* SnSiO4 (0 1 0) (Cmmm), 15.9 Å slab: PBE0@PBE calculated energy band gap 4.24 eV
* CdPbS2 (1 0 0) (Pmn21), 3.9 Å slab: DFT-LDA ionization potential 5.45 eV
* AgP2BiSe6 (R-3), sheet, 2L: PBE+D3(BJ) cleavage energy E_cl 0.37 J/m2
* Al3GaZn2O8 (R-3m), neutral Zn vacancy, 28-site supercell: DFT (PBE) total spin magnetic moment of the cell 2 μB, max. atomic spin moment m_s 0.385 μB
* Zr2GeSiO8 (I-4): MACE-MPA-0 (machine-learned potential) average volume per atom 10.6 Å³ per atom
* InScSi2O7 (C2), Zn on the In site, 1 out of 4: r2SCAN meta-GGA calculated largest eigenvalue gap in the neighborhood of the Fermi level 4.305 eV, calculated ε(lowest unoccupied) − ε(highest occupied) 0.053 eV
* InTe (P-6m2), neutral Te vacancy (site 1 of 2), 32-atom cell, Te-rich: rev-vdW-DF2 (remark: doubtful) defect formation enthalpy ΔH_f 2.16 eV
* Al2InP2As (11-20) (P3m1), 8.0 Å slab: PBE0@PBE calculated energy band gap 2.65 eV
* rock-salt scandium monosulfide (1 1 0) (Fm-3m), 5.5 Å slab: r2SCAN meta-GGA DOS near E_F (about ±0.2 eV) 0.577 states/eV per atom
* TiZrHf2S8 (P2/m), sheet, 3L: r²SCAN+rVV10 ionization potential 6.57 eV
* MoPBr (R3m), sheet, layer number N = 1: DFT (PBE) (remark: doubtful) CBM depth below vacuum 3.04 eV
* CuBa2O3 (0 1 0) (Immm), 8.2 Å slab: SevenNet-l3i5 (machine-learned potential) surface formation energy 0.59 J/m2
* RuNi (1 0 1) (P4/mmm), 12.7 Å slab: DFT (PBE) DOS near E_F (about ±0.2 eV) 1.556 states/eV per atom
* Hg5CdS6 (P31m): Stillinger-Weber (force field) bulk modulus B 67 GPa
* Ge11Si (P1), neutral Ge vacancy (site 11 of 11), 24-site supercell, μ_Si at the Si-rich limit: optB88-vdW (remark: doubtful) defect formation enthalpy ΔH_f 1.96 eV
* PdTiSi2 (0 1 0) (Pmc21), 4.8 Å slab: DFT (PBEsol) calculated energy band gap 0.18 eV
* Si3As4 (P-43m): revPBE+D3(BJ) formation energy from the elements 0.00 eV/atom
* AgLiPtH2 (C2/c): DFT (PBEsol) density 9.676 g/cm^3, ⟨d_NN⟩ 1.803 Å, a 4.586 Å, b 10.41 Å, unit-cell parameter c 4.556 Å, interaxial angle β in the conventional cell 100.0 deg
* Cu3AgPt2 (Amm2): DFT (PBEsol) average volume per atom 13.6 Å³ per atom
* In3Y, (111) film, ~10 Å thick: WC calculated energy band gap 0.00 eV
* NbTaK2O6 (P4/mmm), Zr on the Ta site, 1 out of 4: MACE-MPA-0 (machine-learned potential) substitution energy 0.48 eV
* ZrHf3O8 (I-42m), vanadium on the Hf site (site 2 of 2), 1 out of 6: AM05 total spin magnetic moment of the cell 1 μB, max. atomic spin moment m_s 0.729 μB
* AuRbS (Cmcm): PBEsol+D3(BJ) average volume per atom 26.7 Å³ per atom; vs measured: volume = 29.63 Å³/atom (diffraction)
* fluorite-type magnesium fluoride (Fm-3m): DFT (PBEsol) a 4.937 Å, density 3.439 g/cm^3, ⟨d_NN⟩ 2.138 Å, average nearest-neighbor distance around Mg (CN = 8) 2.138 Å; vs measured: MgF2 (P42/mnm): density = 3.2 g/cm³ (polycrystal, hot-pressed)
* FeCo2 (Cmcm), (001) surface, 8.1 Å film: MACE-MPA-0 (machine-learned potential) surface formation energy 2.09 J/m2
* TiZrN2 (P4/mmm), Hf on the Zr site, x_Hf = 25%: DFT (PBE) DOS near E_F (about ±0.4 eV) 0.440 states/eV per atom
* Al2Ti4BC (P-3m1): DFT (PBEsol) DOS near E_F (about ±0.4 eV) 0.570 states/eV per atom
* CdTe, (110) film, about 12 Å thick, with Se for the outermost Te: r2SCAN meta-GGA calculated minimum direct band gap 1.369 eV
* CrTiCuS4 (Imma): DFT (PBEsol) average nearest-neighbor distance around Cr (CN = 6) 2.375 Å
* LiAg (R-3m): DFT (PBEsol) DOS near E_F (about ±0.4 eV) 0.284 states/eV per atom, intraband plasma frequency ω_p (isotropic average) 7.657 eV, bare in-plane plasma frequency ω_p,ab 7.655 eV, free-carrier plasma energy in the c direction 7.661 eV, direction-averaged ρλ 9.438 10⁻¹⁶ Ω m², in-plane ρ_0 × λ (⊥ c) 9.421 10⁻¹⁶ Ω m²
* Mo2S3Se (Pmn21), neutral S-on-Se antisite, 24-atom cell, from the pure elements: DFT-LDA (remark: doubtful: it includes the strain energy of another functional's geometry) defect formation enthalpy ΔH_f -0.63 eV
* Ga4Al2AsP5 (P1): r2SCAN meta-GGA (remark: doubtful) average electron effective mass 0.33 m_e